When Ag<sub>4</sub>Pb (C2/m) is calculated with GGA-PBEsol (remark: doubtful: the cells may differ in a second way, such as a distortion that only some of them made, so their differences needn't come from the stated change), the mean density of states in a window of roughly ±0.2 eV centred on E<sub>F</sub> is 0.249 states/eV per atom.
When ZrW<sub>3</sub>CrN<sub>5</sub> (R3m) is calculated with GGA-PBEsol (remark: doubtful: the cell's symmetry or starting geometry may have kept it from a lower structure), the net spin moment is 0.25 μ_B/atom.
When ordered Si<sub>0.5</sub>Ge<sub>0.375</sub>Sn<sub>0.125</sub> (Pmm2) (+4.5% biaxial strain in the (010) plane) is calculated with GFN1-xTB (tight binding) (remark: without LO-TO splitting), the ω<sub>max</sub>(Γ) is 333 cm-1.
When Mg4TeSeS10 (P-1) is calculated with N12-SX, the calculated band gap E<sub>g</sub> is 0.00 eV.
We ran GGA-PBEsol on Ga<sub>2</sub>Ge<sub>2</sub>Te<sub>7</sub> (C2/m) and found that its mean atomic volume is 36.1 Å³/atom.
When Li3NpSe4 (Fmmm) is calculated with GGA-PBEsol, the theoretical density is 5.798 g/cm3, the mean nearest-neighbour distance is 2.672 angstrom, the a-axis lattice constant is 7.757 angstrom, the unit-cell edge length b is 10.75 angstrom, the cell length c is 15.76 angstrom and the ⟨d⟩ from the Se site to its 6 NNs is 2.739 angstrom.
We ran PBEsol+D3(BJ) on Rb<sub>2</sub>Sb<sub>2</sub>OSe<sub>3</sub> (P1) and found that its calculated direct band gap is 2.010 eV.
When TiNb5Ge3 (R3) is calculated with vdW-DF2, the mean density of states in a window of roughly ±0.2 eV centred on E<sub>F</sub> is 0.548 states/eV per atom.
We ran r²SCAN+D3(BJ) on 3R-NbS2 (R3m) and found that its mean density of states in a window of roughly ±0.2 eV centred on E<sub>F</sub> is 0.924 states/eV per atom, its Fermi velocity averaged over the Fermi surface is 2.185 10⁵ m/s, its VRH shear modulus G is 28.89 GPa, its Hill Young's modulus E<sub>H</sub> is 73.36 GPa, its C<sub>11</sub> is 186.3 GPa and its C<sub>12</sub> is 70.53 GPa.
We ran r2SCAN meta-GGA on BaCa3Mg4Bi4H4 (I4mm) and found that its electron effective mass is 0.34 m_0.
When ordered Al<sub>0.625</sub>Ga<sub>0.375</sub>N (C222) (-0.75% uniaxial strain along [100]) is calculated with TASK, the electron effective mass is 0.37 m_0.
When Al2TeO6 (P-31m) (+1.5% biaxial strain in the (11-20) plane) is calculated with r2SCAN meta-GGA, the harmonic mean of the directional hole effective masses is 0.959 m_0, the energy relative to the unstrained structure is 6.160 meV per atom and the average in-plane stress (σ<sub>xx</sub> + σ<sub>yy</sub>)/2 (tensile > 0) is 7.321 GPa.
When Fe<sub>3</sub>Co<sub>3</sub>Ni (I4mm) (+2.4% biaxial strain in the (110) plane, other dimensions held) is calculated with EAM (force field), the energy relative to the unstrained structure is 11.52 meV per atom and the average in-plane stress (σ<sub>xx</sub> + σ<sub>yy</sub>)/2 (tensile > 0) is 6.385 GPa.
As measured, unstrained Zn2SiO4 (willemite, R-3) has a refractive index of 1.69 (at 589 nm, single value listed) and a size of the birefringence of 0.03 (at 589 nm). We ran GGA-PBEsol on Zn<sub>2</sub>SiO<sub>4</sub> (zinc silicate) (I-42d) (-2% uniaxial strain along [001]) and found that its softest optical mode frequency at q = 0 (negative if unstable) is 103.7 cm-1, its average high-frequency dielectric constant is 3.482, its zero-frequency electronic refractive index (directional average) is 1.866 and its linear birefringence (e-ray index minus o-ray index) is -0.035.
We ran HSE06+D3(BJ) on C4H10N2O4 (Pccn) (+1% biaxial strain in the (010) plane) and found that its electron effective mass is 2.78 m_0.
We ran MS-PBEl on Au<sub>5</sub>Zn<sub>3</sub> (P4/mmm) (+0.5% biaxial strain in the (001) plane) and found that its mean density of states in a window of roughly ±0.2 eV centred on E<sub>F</sub> is 0.230 states/eV per atom.
We ran HLE17 on CdMg3O4 (Pmm2) and found that its onset energy of strong light absorption (abs. coeff. 10/μm) is 3.860 eV, its reflectance R at λ = 589 nm is 7.364 %, its n at 589 nm is 1.745, its extinction coefficient at 589 nm is 0.000, its n at 193 nm is 1.724 and its extinction coefficient at 193 nm is 0.307.
We ran HSE06 hybrid DFT on Cs3Na3P2 (P3m1) and found that its calculated direct band gap is 0.202 eV.
Experiment gives C6H14O5 (C2) at ambient pressure a volume of 7.92 Å³/atom (296 K, diffraction). When C6H14O5 (C2) (at 3 GPa) is calculated with HSE06+D3(BJ), the mean atomic volume is 6.8 Å³/atom.
When Ag2Al3 (I4/mmm) (on the lattice of Cu2Al3) is calculated with HLE17, the mean density of states in a window of roughly ±0.2 eV centred on E<sub>F</sub> is 0.361 states/eV per atom.
When ordered NbW<sub>0.5</sub>Mo<sub>0.5</sub> (Fm-3m) is calculated with HSE06 hybrid DFT, the calculated band gap E<sub>g</sub> is 0.00 eV.
We ran r2SCAN meta-GGA on PbSn4Se5 (C2/m) and found that its formation energy per atom is -0.46 eV atom⁻¹.
When ordered Ge<sub>0.875</sub>Si<sub>0.125</sub> (P-4m2) (-1% uniaxial strain along [100]) is calculated with revTPSS, the calculated direct band gap is 0.462 eV.
When Zn2Hg2SSe3 (P3m1) (+1.6% biaxial strain in the (0001) plane) is calculated with HSE06 hybrid DFT, the mean atomic volume is 25.9 Å³/atom.
We ran DFT-LDA on L12 Pt3Sn (Pm-3m) and found that its mean density of states in a window of roughly ±0.2 eV centred on E<sub>F</sub> is 0.300 states/eV per atom and its Fermi velocity averaged over the Fermi surface is 3.150 10⁵ m/s.
We ran MACE-MPA-0 (machine-learned potential) on Ta<sub>3</sub>Co<sub>4</sub>Al (P4/mmm) and found that its mean atomic volume is 13.6 Å³/atom.
We ran TASK on ZnAlSbS (R3m) and found that its electron effective mass is 0.23 m_0.
We ran GGA-PBEsol on Pt<sub>5</sub>NiPdSi<sub>2</sub> (I-4m2) (+1% biaxial strain in the (001) plane, other dimensions held) and found that its mean density of states in a window of roughly ±0.2 eV centred on E<sub>F</sub> is 0.689 states/eV per atom, its energy relative to the unstrained structure is 4.319 meV per atom and its average in-plane stress (σ<sub>xx</sub> + σ<sub>yy</sub>)/2 (tensile > 0) is 4.265 GPa.
When Co<sub>4</sub>Al<sub>3</sub>Ni (Immm) is calculated with SevenNet-l3i5 (machine-learned potential) (remark: without LO-TO splitting), the ω<sub>max</sub>(Γ) is 364 cm-1.
We ran TASK on Co<sub>3</sub>Cu<sub>5</sub> (P4/mmm) and found that its net spin moment is 0.69 μ_B/atom.
When Fe7Ga (I4/mmm) (on the lattice of Fe7Sn) is calculated with PBEsol+DMFT, the maximum dynamically screened moment of a d shell in the paramagnetic state is 2.407 Bohr magnetons and the maximum instantaneous local moment of a d shell is 2.672 Bohr magnetons.
Experiment gives unstrained CrSi (P213) a band gap of 0 eV (metallic, no gap). When CrSi (chromium monosilicide) (P2<sub>1</sub>/c) (-3% uniaxial strain along [100]) is calculated with M06-SX, the calculated band gap E<sub>g</sub> is 0.00 eV.